formula  space group  system  method  remark  result  expt.
hexagonal HfGa  P-6m2, No. 187  fixed HfZr cell  PBEsol  -  DOS within ~0.2 eV of E_F 1.117 states/eV per atom; mean Fermi speed 3.745 10⁵ m/s  -
orthorhombic CdHgS2  Pmm2, No. 25  -3% (100) biaxial strain, out-of-plane dimension fixed  PBE  doubtful: the gap is so narrow that the bands may be inverted  hole conductivity effective mass (directional harmonic mean) 0.132 m0  -
GeSc2Se4  -  two-dimensional (2D) nanosheet, biaxial strain ε_∥ = +0.75%  r2SCAN+rVV10  doubtful  ionization potential 5.19 eV  -
orthorhombic silver(I) nitrite  Imm2, No. 44  -  r2SCAN+D3(BJ)  -  cell volume per atom 12.9 Å^3/atom  volume = 14.10 Å³/atom (diffraction)